Relaxed structures from a DFT study of Pd on In's site in InN (P63mc)

They can include metastable forms and reference structures, such as a clean host or a free molecule. Learned potentials proposed many of the starting structures, and made any amorphous part.

A periodic cell (In69N70Pd, atomic moments summing to 2.5 μB), relaxed in r2SCAN with forces of up to 0.10 eV/Å left:
140
Lattice="10.6423 6.1444 -5.7219 3.5474 12.2887 5.7219 12.4161 -3.0722 5.7219" pbc="T T T"
N 8.867 5.115 -3.562
N 12.416 5.114 -3.565
N 10.642 8.191 -3.6
In 7.093 4.095 -2.873
In 10.642 4.095 -2.872
In 8.87 7.169 -2.898
In 12.414 7.169 -2.901
N 1.751 1.04 -0.692
N 7.097 4.096 -0.703
N 10.645 4.093 -0.702
N 14.195 4.095 -0.704
N 17.75 4.099 -0.702
N 8.871 7.17 -0.719
N 12.415 7.168 -0.722
N 15.965 7.166 -0.706
N 10.642 10.239 -0.721
N 14.192 10.241 -0.704
N 12.415 13.314 -0.705
In 7.09 2.047 -0.016
In 10.644 2.045 -0.012
In 14.19 2.047 -0.013
In 3.533 2.058 -0.008
In 5.325 5.124 -0.014
In 8.872 5.123 -0.019
In 12.419 5.122 -0.02
In 15.969 5.119 -0.013
In 19.526 5.13 -0.007
In 7.098 8.196 -0.019
In 10.644 8.194 -0.022
In 14.188 8.191 -0.023
In 17.735 8.194 -0.015
In 8.871 11.267 -0.02
In 12.414 11.264 -0.022
In 15.965 11.267 -0.016
In 14.189 14.335 -0.014
N 14.187 8.19 2.149
N 12.412 11.265 2.15
N 5.324 -1.026 2.157
N 7.095 2.048 2.155
N 10.645 2.043 2.16
N 14.184 2.042 2.16
N 17.736 2.048 2.158
N 3.552 2.05 2.158
N 1.777 5.123 2.157
N 5.321 5.121 2.157
N 8.871 5.12 2.153
N 12.415 5.12 2.152
N 15.959 5.118 2.159
N 19.505 5.123 2.16
N 7.096 8.195 2.153
N 10.642 8.192 2.15
N 17.734 8.191 2.155
N 21.28 8.196 2.157
N 8.868 11.264 2.152
N 15.963 11.265 2.155
N 19.512 11.266 2.154
N 10.638 14.335 2.159
N 14.186 14.336 2.156
N 17.738 14.337 2.154
In 5.322 1.022 2.846
In 8.868 1.023 2.846
In 15.962 1.024 2.847
In 3.547 4.097 2.849
In 7.096 4.097 2.844
In 10.643 4.092 2.846
In 14.185 4.091 2.847
In 17.734 4.096 2.849
In 5.321 7.171 2.844
In 8.868 7.169 2.846
In 12.415 7.168 2.845
In 15.96 7.167 2.846
In 23.058 7.166 2.822
In 7.091 10.245 2.845
In 10.64 10.24 2.844
In 14.186 10.239 2.838
In 17.738 10.24 2.842
In 21.285 10.243 2.847
In 8.861 13.312 2.846
In 12.413 13.311 2.846
In 15.963 13.315 2.842
In 19.511 13.313 2.848
In 17.739 16.384 2.847
In 12.414 1.005 2.855
In 19.509 7.17 2.85
N 10.661 -2.037 5.026
N 8.864 1.025 5.016
N 12.418 1 5.025
N 15.969 1.028 5.017
N 7.096 4.097 5.015
N 10.645 4.085 5.017
N 14.186 4.086 5.018
N 17.739 4.098 5.019
N 5.322 7.17 5.015
N 8.869 7.168 5.016
N 12.416 7.166 5.017
N 15.962 7.168 5.018
N 19.51 7.173 5.02
N 3.547 10.236 5.016
N 7.086 10.249 5.016
N 10.64 10.241 5.016
N 14.188 10.239 5.008
N 17.74 10.241 5.011
N 21.287 10.246 5.018
N 8.857 13.314 5.018
N 12.415 13.312 5.018
N 15.965 13.314 5.011
N 19.515 13.314 5.02
N 23.068 13.321 5.021
Pd 12.416 -1.025 5.702
In 10.642 2.031 5.711
In 14.19 2.032 5.712
In 8.872 5.118 5.705
In 12.414 5.117 5.708
In 15.96 5.118 5.706
In 7.094 8.198 5.705
In 10.642 8.192 5.709
In 14.188 8.195 5.707
In 17.735 8.196 5.711
In 5.306 11.274 5.712
In 8.864 11.265 5.707
In 12.417 11.263 5.707
In 15.962 11.264 5.692
In 19.51 11.265 5.71
In 23.06 11.271 5.71
In 21.29 14.34 5.71
In 24.848 14.347 5.715
N 12.415 5.124 7.879
N 15.961 5.121 7.877
N 10.643 8.193 7.88
N 14.189 8.198 7.88
N 17.732 8.199 7.883
N 12.421 11.263 7.879
N 15.961 11.264 7.855
N 19.502 11.264 7.882
In 14.187 4.098 8.569
In 12.418 7.172 8.572
In 15.961 7.169 8.568
In 10.647 10.241 8.571
In 14.202 10.249 8.575
In 17.719 10.25 8.578

A periodic cell (In69N70Pd, charge +2, atomic moments summing to 0.8 μB), relaxed in r2SCAN with forces of up to 0.11 eV/Å left:
140
Lattice="10.6423 6.1444 -5.7219 3.5474 12.2887 5.7219 12.4161 -3.0722 5.7219" pbc="T T T"
N 10.621 8.223 -3.725
N 8.878 5.129 -3.57
N 12.415 5.121 -3.58
In 7.093 4.099 -2.879
In 10.646 4.091 -2.871
In 8.841 7.167 -2.891
In 12.426 7.162 -2.918
N 12.395 7.177 -0.757
N 1.688 1.045 -0.701
N 7.096 4.097 -0.712
N 10.646 4.089 -0.703
N 14.2 4.097 -0.705
N 17.773 4.101 -0.704
N 8.877 7.174 -0.735
N 15.958 7.166 -0.717
N 10.639 10.231 -0.737
N 14.188 10.24 -0.714
N 12.415 13.314 -0.711
In 7.088 2.048 -0.023
In 10.645 2.041 -0.012
In 14.187 2.047 -0.015
In 3.543 2.056 -0.025
In 5.324 5.118 -0.018
In 8.871 5.12 -0.024
In 12.417 5.127 -0.031
In 15.973 5.124 -0.018
In 19.517 5.15 -0.002
In 7.093 8.194 -0.023
In 10.639 8.196 -0.008
In 14.18 8.192 -0.033
In 17.723 8.197 -0.018
In 8.869 11.271 -0.025
In 12.414 11.264 -0.026
In 15.964 11.265 -0.02
In 14.192 14.324 -0.016
N 3.542 2.049 2.135
N 7.093 2.047 2.146
N 1.77 5.12 2.15
N 5.318 5.117 2.148
N 8.871 5.119 2.145
N 12.414 5.129 2.138
N 7.096 8.189 2.145
N 14.18 8.189 2.136
N 8.874 11.264 2.143
N 12.41 11.266 2.143
N 17.738 14.342 2.149
N 5.33 -1.026 2.155
N 10.655 2.039 2.175
N 14.174 2.037 2.172
N 17.736 2.047 2.153
N 15.958 5.114 2.153
N 19.506 5.128 2.153
N 10.64 8.194 2.152
N 17.727 8.19 2.152
N 21.269 8.207 2.158
N 15.961 11.267 2.152
N 19.51 11.268 2.151
N 10.645 14.342 2.156
N 14.186 14.34 2.153
In 5.322 1.021 2.837
In 8.863 1.028 2.841
In 12.415 0.993 2.833
In 15.965 1.023 2.836
In 3.549 4.096 2.844
In 7.095 4.097 2.839
In 10.647 4.1 2.835
In 14.179 4.096 2.833
In 17.728 4.094 2.843
In 5.321 7.167 2.838
In 8.867 7.166 2.846
In 12.414 7.171 2.848
In 15.952 7.167 2.838
In 23.044 7.208 2.828
In 7.101 10.239 2.83
In 10.644 10.243 2.848
In 14.185 10.239 2.829
In 17.736 10.241 2.836
In 8.87 13.31 2.834
In 12.416 13.31 2.846
In 15.964 13.317 2.836
In 19.509 13.316 2.844
In 17.747 16.384 2.843
In 19.497 7.178 2.853
In 21.282 10.261 2.851
N 8.865 1.027 5.011
N 15.957 1.016 5.005
N 7.096 4.094 5.009
N 10.654 4.08 5.007
N 14.167 4.064 5.008
N 17.735 4.09 5.01
N 5.322 7.168 5.008
N 8.871 7.164 5.013
N 12.417 7.164 5.02
N 15.951 7.155 5.013
N 19.51 7.171 5.016
N 3.555 10.232 5.004
N 7.095 10.249 5.003
N 10.646 10.241 5.02
N 14.188 10.236 5.005
N 17.744 10.234 5.009
N 21.295 10.256 5.02
N 8.848 13.309 5.007
N 12.414 13.308 5.023
N 15.966 13.317 5.009
N 19.517 13.318 5.021
N 23.086 13.347 5.019
N 10.77 -1.975 5.068
N 12.391 0.899 5.087
Pd 12.411 -1.016 5.703
In 14.211 2.035 5.719
In 10.607 2.052 5.724
In 8.867 5.117 5.703
In 12.412 5.121 5.712
In 15.956 5.106 5.696
In 7.094 8.191 5.7
In 10.639 8.191 5.708
In 14.187 8.195 5.705
In 17.728 8.187 5.697
In 5.317 11.237 5.701
In 8.87 11.261 5.705
In 12.421 11.26 5.71
In 15.966 11.264 5.667
In 19.51 11.266 5.703
In 23.07 11.276 5.71
In 21.29 14.341 5.707
In 24.871 14.32 5.72
N 15.972 11.264 7.843
N 12.417 5.131 7.88
N 15.959 5.114 7.865
N 10.643 8.194 7.88
N 14.195 8.206 7.892
N 17.735 8.188 7.875
N 12.437 11.259 7.899
N 19.504 11.26 7.884
In 17.729 10.235 8.53
In 14.223 10.252 8.542
In 14.187 4.104 8.567
In 12.417 7.179 8.566
In 15.966 7.157 8.555
In 10.65 10.239 8.566

A periodic cell (In35N36Pd, charge +3), relaxed in r2SCAN with forces of up to 1.22 eV/Å left:
72
Lattice="10.6423 0 0 5.3212 9.2165 0 0 0 11.4437" pbc="T T T"
In 3.748 2.188 0.101
In 7.083 7.933 0.093
N 11.251 1.71 1.039
N 7.136 2.045 2.103
N 5.338 5.108 2.123
N 8.886 5.081 2.105
N 12.447 5.094 2.108
N 10.675 8.171 2.133
N 14.23 8.178 2.107
N 10.832 1.937 2.241
N 3.621 2.031 2.199
N 7.144 8.139 2.19
In 8.793 0.946 2.848
In 7.105 4.084 2.832
In 10.67 4.197 2.847
In 12.448 7.149 2.813
In 5.41 0.982 2.854
In 3.572 4.11 2.863
In 5.322 7.137 2.86
In 8.946 7.109 2.85
In 2.034 0.871 3.02
N 5.352 1.007 5.002
N 8.878 1.014 4.975
N 3.57 4.099 5.008
N 7.107 4.093 4.986
N 10.661 4.106 4.977
N 5.339 7.155 5.005
N 8.902 7.158 5
N 12.435 7.166 4.971
N 1.822 1.002 5.131
In 10.629 2.064 5.614
In 3.632 2.078 5.701
In 7.106 2.059 5.686
In 5.345 5.112 5.704
In 8.868 5.114 5.683
In 12.446 5.133 5.679
In 7.119 8.114 5.701
In 10.673 8.18 5.702
In 14.204 8.171 5.677
N 7.059 2.052 7.843
N 10.582 2.081 7.795
N 8.839 5.137 7.84
N 12.43 5.13 7.833
N 14.19 8.169 7.83
N 3.543 2.053 7.894
N 5.316 5.115 7.869
N 7.087 8.182 7.893
N 10.636 8.189 7.866
In 1.723 1.047 8.175
In 8.82 0.995 8.456
In 3.539 4.11 8.537
In 7.088 4.092 8.538
In 10.638 4.147 8.451
In 5.302 7.157 8.536
In 12.412 7.17 8.537
In 5.316 1.008 8.552
In 8.877 7.167 8.552
N 8.782 0.983 10.607
N 10.646 4.208 10.601
N 5.286 1.016 10.727
N 3.531 4.098 10.713
N 7.077 4.104 10.711
N 5.313 7.18 10.711
N 8.867 7.19 10.726
N 12.42 7.177 10.706
Pd 10.356 2.23 11.006
In 7.113 2.062 11.382
In 5.318 5.121 11.408
In 8.868 5.089 11.386
In 12.413 5.138 11.386
In 10.659 8.184 11.419
In 14.186 8.206 11.385

A periodic cell (In69N70Pd, charge +3), relaxed in r2SCAN with forces of up to 0.44 eV/Å left:
140
Lattice="10.6423 6.1444 -5.7219 3.5474 12.2887 5.7219 12.4161 -3.0722 5.7219" pbc="T T T"
N 11.192 7.873 -4.613
N 8.886 5.121 -3.585
N 12.447 5.069 -3.52
N 10.778 8.107 -3.433
In 7.097 4.082 -2.884
In 10.622 4.081 -2.833
In 8.75 7.094 -2.816
In 12.672 7.022 -2.711
N 7.105 4.099 -0.712
N 10.645 4.107 -0.689
N 14.198 4.097 -0.687
N 17.729 4.097 -0.702
N 8.885 7.167 -0.691
N 15.977 7.168 -0.675
N 10.647 10.221 -0.694
N 14.197 10.239 -0.672
N 12.406 13.289 -0.723
N 12.457 7.146 -0.619
In 14.211 2.043 -0.026
In 7.148 2.056 -0.018
In 10.639 2.052 -0.026
In 8.877 5.113 0.017
In 12.426 5.079 0.048
In 15.971 5.116 0.005
In 19.502 5.132 -0.034
In 5.363 5.162 -0.008
In 7.106 8.198 0.011
In 10.663 8.178 0.005
In 14.231 8.203 0.047
In 17.749 8.202 0.009
In 8.87 11.258 0.001
In 12.422 11.256 0.007
In 15.977 11.265 0.009
In 14.166 14.289 -0.024
In 3.813 2.213 0.12
N 7.117 2.059 2.143
N 10.63 2.067 2.132
N 14.223 2.059 2.136
N 1.789 5.095 2.145
N 19.526 5.125 2.141
N 21.29 8.172 2.146
N 10.641 14.332 2.149
N 14.189 14.348 2.14
N 17.751 14.321 2.142
N 5.329 -1.024 2.174
N 3.613 2.047 2.21
N 17.756 2.05 2.152
N 5.324 5.114 2.156
N 8.867 5.125 2.171
N 12.421 5.106 2.195
N 15.973 5.121 2.168
N 7.101 8.197 2.175
N 10.649 8.188 2.158
N 14.198 8.187 2.194
N 17.748 8.193 2.179
N 8.87 11.262 2.164
N 12.409 11.262 2.161
N 15.965 11.264 2.179
N 19.51 11.252 2.169
In 8.886 1.023 2.842
In 15.979 1.04 2.829
In 12.424 1.077 2.767
In 17.735 4.097 2.84
In 7.105 10.243 2.843
In 14.181 10.238 2.844
In 21.287 10.241 2.835
In 8.878 13.303 2.836
In 12.418 13.309 2.831
In 15.964 13.322 2.829
In 19.53 13.302 2.837
In 5.415 1.002 2.898
In 3.563 4.122 2.902
In 7.102 4.098 2.863
In 10.635 4.096 2.868
In 14.204 4.096 2.863
In 5.331 7.163 2.856
In 8.88 7.168 2.855
In 12.418 7.16 2.857
In 15.973 7.162 2.855
In 19.515 7.165 2.852
In 23.065 7.3 2.904
In 10.643 10.231 2.852
In 17.738 10.239 2.865
In 17.801 16.328 2.888
N 10.54 -2.107 4.907
N 12.418 1.139 4.918
N 8.859 1.031 5.011
N 15.976 1.042 5.008
N 7.093 4.099 5.028
N 10.633 4.101 5.031
N 14.205 4.093 5.029
N 17.759 4.111 5.01
N 5.324 7.172 5.025
N 8.883 7.166 5.02
N 12.411 7.157 5.018
N 15.969 7.157 5.023
N 19.526 7.159 5.023
N 3.532 10.231 5
N 10.626 10.236 5.014
N 14.165 10.23 5.01
N 21.297 10.219 5.011
N 7.102 10.262 5.017
N 8.869 13.3 5.012
N 12.424 13.309 4.992
N 15.967 13.343 4.996
N 19.529 13.315 5.008
N 23.062 13.296 5.009
N 17.738 10.242 5.066
Pd 12.085 -0.837 5.331
In 15.922 11.291 5.617
In 10.63 2.049 5.694
In 14.19 2.046 5.698
In 8.868 5.117 5.717
In 12.418 5.11 5.701
In 15.973 5.113 5.709
In 7.12 8.156 5.701
In 10.655 8.189 5.713
In 14.187 8.175 5.681
In 17.741 8.163 5.669
In 8.886 11.258 5.739
In 12.398 11.265 5.688
In 19.546 11.275 5.661
In 23.062 11.256 5.697
In 21.302 14.34 5.698
In 24.822 14.336 5.687
In 5.302 10.965 5.834
N 14.19 8.162 7.847
N 12.393 11.278 7.849
N 15.905 11.303 7.814
N 12.42 5.102 7.872
N 15.98 5.111 7.881
N 10.652 8.189 7.878
N 17.737 8.192 7.893
N 19.519 11.27 7.887
In 17.689 10.275 8.193
In 14.199 4.1 8.55
In 15.952 7.158 8.543
In 14.147 10.21 8.476
In 12.416 7.151 8.559
In 10.657 10.229 8.576

A periodic cell (In35N36Pd, charge +3), relaxed in r2SCAN with forces of up to 1.30 eV/Å left:
72
Lattice="10.6423 0 0 5.3212 9.2165 0 0 0 11.4437" pbc="T T T"
In 3.521 2.093 0.018
In 8.824 5.143 0.005
In 10.629 8.197 0.014
In 6.851 2.203 0.114
In 14.212 7.925 0.106
In 7.102 7.98 0.061
Pd 10.502 2.457 0.321
N 3.482 2.051 2.146
N 7.028 2.053 2.198
N 5.275 5.116 2.152
N 8.811 5.148 2.162
N 12.383 5.152 2.152
N 7.05 8.205 2.172
N 10.602 8.2 2.163
N 14.16 8.208 2.184
N 10.557 2.091 2.333
In 1.719 1.035 2.859
In 5.241 1.008 2.878
In 8.799 1.03 2.9
In 3.49 4.111 2.864
In 7.059 4.131 2.89
In 10.601 4.187 2.896
In 5.297 7.154 2.886
In 8.838 7.183 2.877
In 12.358 7.179 2.878
N 1.763 1.018 5.03
N 5.289 1.03 5.028
N 3.513 4.108 5.02
N 7.066 4.113 5.039
N 10.617 4.156 5.039
N 5.295 7.157 5.028
N 8.853 7.178 5.027
N 12.388 7.183 5.031
N 8.829 1.028 5.081
In 10.639 2.099 5.599
In 3.532 2.071 5.691
In 7.037 2.074 5.69
In 5.283 5.115 5.718
In 8.835 5.143 5.726
In 12.398 5.143 5.728
In 7.072 8.174 5.682
In 10.616 8.202 5.722
In 14.168 8.167 5.686
N 10.661 2.084 7.804
N 3.55 2.056 7.88
N 7.078 2.05 7.91
N 5.287 5.103 7.886
N 8.836 5.115 7.886
N 12.389 5.132 7.895
N 7.075 8.148 7.857
N 10.626 8.197 7.891
N 14.184 8.18 7.901
In 8.895 1.038 8.187
In 1.779 0.992 8.309
In 5.313 7.141 8.55
In 5.305 1.013 8.564
In 3.507 4.102 8.557
In 7.069 4.11 8.553
In 10.612 4.108 8.551
In 8.862 7.159 8.554
In 12.389 7.174 8.565
N 1.737 0.871 10.635
N 5.281 1.03 10.743
N 3.484 4.086 10.73
N 7.065 4.107 10.725
N 10.579 4.206 10.706
N 5.317 7.109 10.726
N 8.88 7.173 10.722
N 12.415 7.212 10.738
N 11.107 1.058 10.782
In 5.265 5.075 11.44
In 12.363 5.119 11.441

A periodic cell (In69N70Pd, charge +3), relaxed in r2SCAN with forces of up to 0.90 eV/Å left:
140
Lattice="10.6423 6.1444 -5.7219 3.5474 12.2887 5.7219 12.4161 -3.0722 5.7219" pbc="T T T"
N 8.862 5.112 -3.556
N 12.409 5.124 -3.568
N 10.592 8.213 -3.426
In 7.061 4.083 -2.851
In 12.396 7.172 -2.869
In 10.654 4.084 -2.835
In 8.834 7.158 -2.849
N 7.077 4.088 -0.701
N 10.634 4.098 -0.693
N 14.181 4.095 -0.713
N 17.759 4.095 -0.718
N 8.847 7.145 -0.696
N 12.407 7.159 -0.708
N 15.948 7.165 -0.706
N 10.635 10.242 -0.666
N 14.182 10.23 -0.699
N 12.402 13.292 -0.709
In 7.08 2.045 -0.014
In 3.601 2.098 0.011
In 10.635 2.05 -0.02
In 14.19 2.054 -0.022
In 5.307 5.114 -0.009
In 8.853 5.107 0.001
In 12.409 5.121 -0.006
In 15.928 5.122 -0.019
In 7.085 8.173 -0.006
In 10.626 8.179 -0.024
In 14.169 8.187 -0.003
In 17.689 8.233 -0.014
In 12.414 11.247 0.009
In 15.955 11.244 -0.003
In 8.861 11.265 -0.006
In 14.198 14.234 -0.02
In 19.296 5.293 0.088
N 3.517 2.038 2.144
N 10.633 2.044 2.143
N 14.181 2.047 2.143
N 15.956 5.108 2.141
N 10.634 8.185 2.146
N 10.643 14.342 2.145
N 14.182 14.348 2.142
N 17.737 14.348 2.137
N 5.322 -1.024 2.154
N 7.07 2.042 2.152
N 17.73 2.045 2.155
N 1.765 5.12 2.159
N 5.301 5.099 2.152
N 8.856 5.104 2.159
N 12.408 5.114 2.156
N 19.484 5.117 2.176
N 7.089 8.171 2.156
N 14.182 8.189 2.168
N 17.736 8.182 2.154
N 21.275 8.205 2.158
N 8.865 11.266 2.158
N 12.417 11.264 2.179
N 15.956 11.26 2.176
N 19.505 11.275 2.153
In 5.304 1.019 2.849
In 12.407 1.037 2.829
In 15.945 1.032 2.831
In 8.857 1.05 2.822
In 7.081 4.093 2.843
In 10.635 4.095 2.843
In 14.176 4.093 2.846
In 5.32 7.145 2.837
In 8.87 7.153 2.835
In 12.401 7.16 2.837
In 15.956 7.155 2.827
In 7.11 10.214 2.819
In 10.636 10.227 2.832
In 17.743 10.237 2.834
In 21.282 10.256 2.829
In 8.879 13.305 2.839
In 12.414 13.316 2.842
In 15.965 13.325 2.819
In 19.508 13.324 2.831
In 3.527 4.096 2.859
In 17.699 4.078 2.871
In 19.517 7.191 2.869
In 23.051 7.225 2.905
In 14.183 10.231 2.861
In 17.747 16.382 2.853
N 5.332 13.15 4.894
N 12.941 -2.023 5.043
N 15.936 1.018 4.998
N 8.846 1.065 4.993
N 12.369 1.126 4.978
N 7.089 4.107 5.012
N 10.629 4.119 5.009
N 14.184 4.09 5.011
N 17.727 4.082 5.022
N 5.339 7.14 5.008
N 15.962 7.142 4.999
N 19.522 7.147 5.02
N 8.888 7.159 5.001
N 12.408 7.159 5.011
N 3.572 10.163 4.985
N 7.133 10.196 4.988
N 10.631 10.235 5.009
N 17.762 10.228 5.02
N 21.288 10.236 4.998
N 8.839 13.303 5.008
N 12.402 13.325 5.012
N 15.962 13.347 4.985
N 19.521 13.336 5.002
N 23.064 13.328 5
N 14.187 10.236 5.069
In 15.992 11.303 5.593
In 10.604 2.1 5.716
In 14.176 2.051 5.717
In 8.862 5.127 5.703
In 12.413 5.113 5.698
In 15.953 5.099 5.705
In 7.123 8.144 5.693
In 14.189 8.148 5.652
In 10.643 8.188 5.697
In 17.736 8.155 5.653
In 23.046 11.228 5.702
In 8.871 11.257 5.707
In 12.381 11.282 5.656
In 19.538 11.287 5.658
In 21.283 14.34 5.72
In 5.359 11.019 5.765
In 24.875 14.026 5.81
Pd 12.311 -0.626 6.014
N 17.741 8.147 7.836
N 16.01 11.297 7.801
N 19.543 11.28 7.847
N 12.421 5.125 7.872
N 15.963 5.102 7.874
N 10.647 8.199 7.872
N 14.203 8.175 7.88
N 12.415 11.275 7.882
In 14.23 10.254 8.165
In 17.779 10.21 8.287
In 15.98 7.137 8.534
In 12.405 7.164 8.544
In 14.185 4.092 8.563
In 10.637 10.235 8.55

A periodic cell (In35N36Pd, charge +3), relaxed in HSE06 with forces of up to 0.29 eV/Å left:
72
Lattice="10.6423 0 0 5.3212 9.2165 0 0 0 11.4437" pbc="T T T"
In 3.531 2.111 0.033
In 8.843 5.125 0.002
In 10.618 8.195 0.014
In 6.812 2.217 0.127
In 14.19 7.89 0.13
In 7.091 7.951 0.065
Pd 10.573 2.504 0.375
N 5.284 5.117 2.141
N 7.042 2.05 2.198
N 3.494 2.051 2.158
N 8.825 5.141 2.16
N 12.391 5.155 2.152
N 7.06 8.198 2.17
N 10.607 8.2 2.16
N 14.163 8.203 2.198
N 10.581 2.073 2.395
In 1.735 1.025 2.881
In 5.25 1.003 2.881
In 8.815 1.029 2.905
In 3.498 4.116 2.86
In 7.067 4.136 2.881
In 10.614 4.177 2.902
In 5.306 7.149 2.885
In 8.848 7.175 2.873
In 12.354 7.175 2.884
N 5.283 1.022 5.025
N 3.514 4.111 5.017
N 7.062 4.116 5.029
N 10.617 4.157 5.043
N 5.297 7.152 5.024
N 8.855 7.172 5.022
N 12.376 7.177 5.031
N 1.77 1.01 5.056
N 8.819 1.022 5.11
In 10.639 2.101 5.578
In 3.537 2.075 5.686
In 7.019 2.081 5.672
In 5.284 5.113 5.723
In 8.835 5.138 5.724
In 12.396 5.139 5.731
In 14.161 8.146 5.667
In 7.076 8.159 5.676
In 10.611 8.198 5.729
N 10.642 2.079 7.798
N 3.537 2.056 7.879
N 7.049 2.057 7.889
N 5.281 5.105 7.891
N 8.826 5.114 7.88
N 12.386 5.131 7.892
N 7.065 8.145 7.857
N 10.613 8.196 7.897
N 14.169 8.169 7.878
In 8.863 1.033 8.084
In 1.759 0.992 8.243
In 7.065 4.107 8.55
In 10.605 4.107 8.543
In 5.295 7.149 8.54
In 5.291 1.013 8.564
In 3.499 4.103 8.559
In 8.851 7.152 8.557
In 12.38 7.171 8.563
N 1.755 0.911 10.663
N 5.274 1.032 10.746
N 3.488 4.096 10.732
N 7.068 4.105 10.725
N 10.593 4.217 10.678
N 5.301 7.128 10.721
N 8.869 7.167 10.724
N 12.405 7.218 10.736
N 11.202 1.136 10.844
In 5.267 5.083 11.428
In 12.354 5.118 11.439

A periodic cell (In35N36Pd, charge +2, net moment 1 μB), relaxed in HSE06 with forces of up to 0.17 eV/Å left:
72
Lattice="10.6423 0 0 5.3212 9.2165 0 0 0 11.4437" pbc="T T T"
In 8.821 5.138 0.008
In 12.453 5.123 0.005
N 10.64 2.092 1.95
N 3.547 2.052 2.138
N 7.091 2.06 2.143
N 12.424 5.133 2.149
N 7.086 8.186 2.142
N 14.197 8.196 2.143
N 5.312 5.116 2.151
N 8.845 5.139 2.154
N 10.643 8.196 2.156
In 1.797 1.007 2.798
In 5.32 1.024 2.849
In 8.837 1.016 2.812
In 10.63 4.158 2.811
In 3.544 4.097 2.86
In 7.082 4.104 2.864
In 5.319 7.158 2.855
In 8.868 7.183 2.859
In 12.414 7.181 2.856
N 1.764 1.032 4.96
N 5.326 1.032 5.016
N 8.884 1.034 4.972
N 3.543 4.096 5.023
N 7.1 4.098 5.027
N 10.643 4.098 4.971
N 5.324 7.169 5.017
N 8.872 7.174 5.023
N 12.424 7.173 5.022
In 3.545 2.048 5.692
In 7.103 2.051 5.7
In 10.649 2.06 5.675
In 5.321 5.12 5.702
In 8.873 5.124 5.703
In 12.414 5.123 5.702
In 7.094 8.197 5.69
In 10.647 8.2 5.704
In 14.198 8.198 5.695
N 10.648 2.046 7.843
N 3.533 2.029 7.879
N 7.11 2.032 7.891
N 5.314 5.105 7.871
N 8.878 5.106 7.891
N 12.396 5.107 7.891
N 7.091 8.188 7.872
N 10.642 8.187 7.874
N 14.192 8.196 7.882
In 1.757 1.013 8.53
In 5.321 1.014 8.547
In 8.897 1.026 8.523
In 3.542 4.086 8.548
In 5.321 7.15 8.547
In 8.872 7.165 8.55
In 12.411 7.166 8.548
In 7.088 4.092 8.551
In 10.636 4.069 8.553
N 5.334 1.027 10.732
N 3.537 4.085 10.721
N 7.094 4.097 10.723
N 5.324 7.145 10.72
N 8.88 7.171 10.726
N 12.426 7.174 10.732
N 1.664 1.031 10.77
N 9.019 1.091 10.785
N 10.614 3.987 10.823
In 3.554 2.067 11.434
In 7.096 2.086 11.44
Pd 10.651 2.059 11.403
In 5.314 5.104 11.431
In 7.082 8.139 11.435
In 10.645 8.193 11.439
In 14.228 8.157 11.439

A periodic cell (In35N36Pd, net moment 3 μB), relaxed in HSE06:
72
Lattice="10.6423 0 0 5.3212 9.2165 0 0 0 11.4437" pbc="T T T"
N 10.644 2.044 2.123
N 3.555 2.05 2.159
N 7.092 2.05 2.16
N 5.325 5.119 2.161
N 8.868 5.121 2.156
N 12.424 5.119 2.158
N 7.099 8.185 2.157
N 10.646 8.19 2.16
N 14.192 8.184 2.16
In 1.775 1.023 2.821
In 8.871 1.022 2.823
In 10.645 4.091 2.822
In 5.323 1.022 2.852
In 3.551 4.095 2.854
In 7.098 4.096 2.853
In 5.325 7.167 2.853
In 8.872 7.166 2.85
In 12.418 7.164 2.851
N 1.782 1.027 4.999
N 5.33 1.027 5.023
N 8.876 1.026 5
N 3.557 4.099 5.023
N 7.105 4.099 5.023
N 10.651 4.098 5
N 5.331 7.173 5.023
N 8.878 7.171 5.022
N 12.425 7.171 5.022
In 3.552 2.05 5.707
In 7.107 2.05 5.708
In 10.651 2.051 5.691
In 5.33 5.125 5.711
In 8.882 5.122 5.707
In 12.421 5.121 5.707
In 7.105 8.201 5.707
In 10.651 8.196 5.714
In 14.198 8.2 5.708
N 3.545 2.044 7.88
N 7.1 2.044 7.883
N 10.643 2.044 7.855
N 5.324 5.119 7.88
N 8.876 5.116 7.881
N 12.414 5.115 7.88
N 7.098 8.196 7.881
N 10.645 8.191 7.885
N 14.191 8.194 7.881
In 1.763 1.031 8.576
In 5.322 1.024 8.572
In 8.882 1.028 8.574
In 3.549 4.095 8.568
In 7.098 4.095 8.569
In 10.645 4.077 8.575
In 5.324 7.168 8.569
In 8.87 7.166 8.573
In 12.418 7.164 8.572
N 5.328 1.033 10.746
N 8.884 1.033 10.749
N 3.561 4.103 10.738
N 7.101 4.102 10.739
N 10.654 4.077 10.747
N 5.33 7.171 10.739
N 8.876 7.171 10.743
N 12.427 7.168 10.746
N 1.764 1.043 10.75
Pd 10.647 2.047 11.422
In 3.546 2.063 11.437
In 7.11 2.063 11.438
In 5.331 5.126 11.434
In 8.877 5.114 11.433
In 12.427 5.11 11.435
In 7.094 8.2 11.434
In 10.649 8.196 11.433
In 14.209 8.197 11.438
